DFT results

## BAl2Sb2As [P3m1]
DFT-PBEsol results
density of states within about 0.2 eV of the Fermi level: 0.099 states/eV per atom
shear modulus (Hill average): 27.01 GPa
Young's modulus (Hill average): 70.81 GPa
elastic constant C11: 85.90 GPa
elastic constant C12: 46.35 GPa
elastic constant C13: 39.41 GPa

## Hf2ZrTiO8 [Cm]
DFT-PBE results
hole mass (harmonic mean over directions): 2.970 m_e

## TaNbO5 [Pmc21], (010)-plane biaxial strain: +1.5%
HSE06@PBE results
calculated band gap: 4.56 eV

## La2PbZrO6 [R-3]
SevenNet-0 (machine-learned potential) results
lowest optical phonon at the zone centre (negative if imaginary): 72.28 cm⁻¹

## orthorhombic Cu3AsS4, (001)-plane biaxial strain: +0.75%
DFT-PBEsol results
lattice constant a: 7.388 Å
lattice constant b: 6.410 Å
lattice constant c: 6.061 Å
density: 4.556 g/cm³
mean distance to the nearest neighbour: 2.255 Å
shortest distance from Cu to its first shell of neighbours: 2.251 Å
measured: Cu3AsS4 (Pmn21): a = 7.399, b = 6.428, c = 6.145 Å (diffraction, on the paper's own axes); unstrained Cu3AsS4 (enargite, Pmn21): density = 4.45 g/cm³ (natural mineral)

## ordered Ta0.4Nb0.6P [Amm2]
DFT-PBE results
density of states within about 0.2 eV of the Fermi level: 0.196 states/eV per atom

## SnGeSi6 [Amm2], -1.6% uniaxial strain along [010]
DFT (r2SCAN) results
lattice constant a: 3.963 Å
lattice constant b: 7.805 Å
lattice constant c: 11.30 Å
density: 3.421 g/cm³
mean distance to the nearest neighbour: 2.384 Å
shortest distance from Sn to its first shell of neighbours: 2.513 Å

## RbAlPBr [Cc], (100)-plane biaxial strain: +1.5%
PBE+D3(BJ) results
volume: 31.4 Å³ per atom

## Te2GeO6 [P21/c]
DFT-PBEsol results
calculated smallest direct gap: 3.772 eV

## SiPd [F-43m]
DFT-PBEsol results
remark: doubtful
volume: 19.5 Å³ per atom
measured: SiPd (Pnma): volume = 14.51 Å³/atom (diffraction)

## CoCuTe4 [P21/c], (001)-plane biaxial strain: +1.5%
PET-OMAD-S (machine-learned potential) results
volume: 22.0 Å³ per atom

## Ba2TiSnO6 [Amm2], +2.4% uniaxial strain along [100], other dimensions held
DFT-PBEsol results
remark: doubtful
hole mass (harmonic mean over directions): 1.130 m_e

## LuHfNO2 [Pmma]
HSE06@PBE results
calculated smallest direct gap: 2.337 eV

## titanium dioxide (TiO2) [Fm-3m], cell parameters taken from HfO2
DFT-PBEsol results
calculated smallest direct gap: 1.564 eV
measured: unstrained TiO2 (anatase, I41/amd): smallest direct gap = 3.5 eV

## hexagonal cadmium telluride, relaxed from Cmc2_1
DFT-PBEsol results
calculated band gap: 0.68 eV
measured: CdTe (P63mc): band gap = 1.47 eV (film, UV-Vis absorption)

## VNbO4 [Cmmm]
DFT-PBEsol results
volume: 10.8 Å³ per atom

## MnFe2CoNi8 [P4/mmm]
MEAM (force field) results
bulk modulus: 183 GPa

## NbWSSe3 [P3m1], (0001)-plane biaxial strain: +1%
GFN1-xTB (tight binding) results
remark: doubtful: it relaxed to a cell whose proportions differ from the given one's by over 8%
density of states within about 0.2 eV of the Fermi level: 0.810 states/eV per atom
energy relative to the unstrained cell: 1.965 meV/atom
mean in-plane stress, positive in tension: 1.596 GPa

## TaNbRu2Co2 [Imm2]
DFT (r2SCAN) results
lattice constant a: 4.809 Å
lattice constant b: 5.008 Å
lattice constant c: 6.929 Å
density: 11.82 g/cm³
mean distance to the nearest neighbour: 2.559 Å
shortest distance from Ta to its first shell of neighbours: 2.817 Å

## hexagonal iron(II) selenide, (0001)-plane biaxial strain: -1.5%
revTPSS results
density of states within about 0.2 eV of the Fermi level: 1.032 states/eV per atom
mean Fermi velocity: 3.126 10⁵ m/s
spin polarisation near the Fermi level: -42.80 %
largest spin moment on one atom: 2.320 μB

## potassium tetrafluoroaluminate (KAlF4) [I-4m2], cell parameters taken from KGaF4
SCAN results
hole mass (harmonic mean over directions): 3.873 m_e

## ilmenite-type zinc metatitanate [R-3], under uniaxial strain of +2.4% in the [11-20] direction
DFT-PBE results
energy relative to the unstrained cell: 3.334 meV/atom
uniaxial stress, positive in tension: 4.373 GPa

## Sn2SiGeO8 [Immm]
MACE-MPA-0 (machine-learned potential) results
remark: without LO-TO splitting
highest zone-center phonon frequency: 777 cm⁻¹

## CsMgF3 [Pm-3m]
DFT (r2SCAN) results
lattice constant a: 4.194 Å
density: 4.823 g/cm³
mean distance to the nearest neighbour: 2.271 Å

## HfSSe [P-3m1]
optB88-vdW results
calculated band gap: 0.82 eV

## Cd3SSeTe [P3m1]
DFT-PBE results
remark: doubtful
shear modulus (Hill average): 13.01 GPa
Young's modulus (Hill average): 35.43 GPa
elastic constant C11: 63.02 GPa
elastic constant C12: 35.80 GPa
elastic constant C13: 29.04 GPa
elastic constant C33: 70.51 GPa

## ScIn3O6 [P-3m1], under uniaxial strain of -1.6% in the [11-20] direction
SevenNet-0+D3(BJ) (machine-learned potential) results
energy relative to the unstrained cell: 1.260 meV/atom
uniaxial stress, positive in tension: -1.885 GPa

## 3C-silicon carbide, (110)-plane biaxial strain: +1.5%
DFT-PBEsol results
calculated band gap: 1.13 eV
measured: unstrained SiC (3C, F-43m): band gap = 2.3 eV (indirect)

## In2Ga3P2As3 [Imm2], -3% uniaxial strain along [001]
DFT-PBEsol results
mean electron effective mass: 0.03 electron masses

## hafnium silicate (HfSiO4) [F-43m]
DFT-PBEsol results
remark: without LO-TO splitting
highest zone-center phonon frequency: 1062 cm⁻¹
measured: HfSiO4 (I41/amd): highest zone-centre phonon = 1018 cm⁻¹ (Raman spectroscopy)

## FeCo3Ni [R3m]
PET-OMat-S (machine-learned potential) results
shear modulus (Hill average): 76.79 GPa
Young's modulus (Hill average): 200.4 GPa
elastic constant C11: 309.4 GPa
elastic constant C12: 124.3 GPa
elastic constant C13: 81.14 GPa
elastic constant C33: 346.6 GPa

## CuAlMo2O8 [P2]
DFT-PBE results
hole mass (harmonic mean over directions): 1.616 m_e